Crystal; Space group; Case; Theory; Remark; Result; measured
W2Pt3Pd; Pmm2; -; EAM (force field); -; volume 16.1 Å³/atom; -
Ca2Ru2BC; P4mm; -; PBEsol; -; incompressibility 35 GPa; -
Y4In2O; I4/mmm; -; HSE06; -; D(E) averaged from about 0.4 eV below to about 0.4 eV above E_F 0.337 states/eV per atom; -
(11-20) disodium peroxide surface; P6_3/mmc; 7.4-Å-thick slab; HISS; -; calculated energy band gap 3.62 eV; -
CuFeI4; C2; -; PBEsol; -; "length of lattice vector a 8.484 Å; unit-cell parameter b 11.28 Å; c 6.005 Å"; -
YNb2O6; C2/m; -; r²SCAN+D3(BJ); -; E_f -3.14 eV/atom; -
Zr5FePt2; Pbam; (100) surface, 10.7 Å film; HSE06; -; vacuum work function 3.02 eV; -
K3NaAu2Bi2; Pm; gold-site indium, 1-in-8 replacement; r²SCAN; -; "length of lattice vector a 6.363 Å; unit-cell parameter b 6.349 Å; c 6.883 Å; relative variation of the volume per atom 0.619 %"; -
Mg3ZrCu4; R-3m; -; EAM (force field); without LO-TO splitting; highest optical phonon frequency at Γ 294 cm⁻¹; -
BaHOBr; Pnma; -; HSEsol+SOC; -; calculated energy band gap 5.45 eV; -
Mg2AgInS4; Cm; -; PET-OMat-S (machine-learned potential); -; volume 24.1 Å³/atom; -
Cd3O2S; Cc; (010) surface, 17.0 Å film; HSEsol; -; calculated lowest direct band-gap energy E_dir 1.404 eV; -
BaMg2P2O8; R-3; -; SevenNet-l3i5 (machine-learned potential); -; "C44 39.41 GPa; ν_VRH 0.223"; -
β1-Cu3Al; -; -; PBEsol+SOC; -; D(E) averaged from about 0.4 eV below to about 0.4 eV above E_F 0.273 states/eV per atom; -
K2NbRuO6; Fm-3m; neutral vacant oxygen site, 30-atom supercell, referenced to the pure elements; r²SCAN+rVV10; -; defect formation enthalpy ΔH_f 3.54 eV; -
(110) CrMnAl2 surface; P4mm; 4.1-Å-thick slab; r²SCAN; doubtful; magnetization M 0.03 μ_B/atom; -
TiZr2TaSe8; C2/m; -; rev-vdW-DF2; -; volume 23.3 Å³/atom; -
(110) Cs2MnCl6 surface; Fm-3m; 7.2-Å-thick slab; PBEsol; -; calculated energy band gap 1.67 eV; -
CdS; P42/mnm; (100) surface, 10.6 Å film; HISS; doubtful: it includes the strain energy of another functional's geometry; surface energy per unit area 0.30 J/m^2; -
Zr3AuC; Cmcm; neutral vacant zirconium site (15-fold site), 30-site supercell; SG4; -; D(E) averaged from about 0.4 eV below to about 0.4 eV above E_F 0.746 states/eV per atom; -
InGaS3; P61; neutral S vacancy (site 1 of 3), 30-atom cell; RS-DDH; -; "calculated largest gap near E_F 2.932 eV; calculated HOMO-LUMO gap 2.932 eV"; undoped InGaS3 (P61): band gap 2.73 eV (imaging spectroscopic ellipsometry)
magnesium orthogermanate; Pbam; -; r²SCAN; doubtful: this method may have relaxed the cell to another structure than the given one; harmonic average of the effective mass of holes over crystal directions 3.779 m0; -
ScPdSi; Pnma; -; MS0; -; D(E) averaged from about 0.4 eV below to about 0.4 eV above E_F 0.478 states/eV per atom; -
RuAl8; -; (100) slab, around 13 Å thick, {110} surface in the parent cubic setting; PBEsol; -; D(E) averaged from about 0.2 eV below to about 0.2 eV above E_F 0.423 states/eV per atom; -